Simulation summary

Q: What does SevenNet-0 (machine-learned potential) give for C40 CrSi2?
A: The frequency of the lowest Γ-point optical mode (negative values denote imaginary frequencies) is 119.0 cm-1.

Q: What does SCAN give for CaFe2OS2 (Pmmn)?
A: The DOS within ~0.4 eV of EF is 0.339 states/eV per atom, the spin polarization near EF is -57.46 % and the maximum local spin moment is 3.419 μ_B.

Task: estimate the rigid-ion Morse (force field) result for 2H-CuScO2.
Answer: volume 12.7 Å3/atom
Experiment gives it a volume of 12.79 Å³/atom (250 K, diffraction).

Task: estimate the RPBE result for Nb4IrCu3 (P4/mmm) (at the lattice parameters of Zr4IrCu3).
Answer: calculated band gap Eg 0.00 eV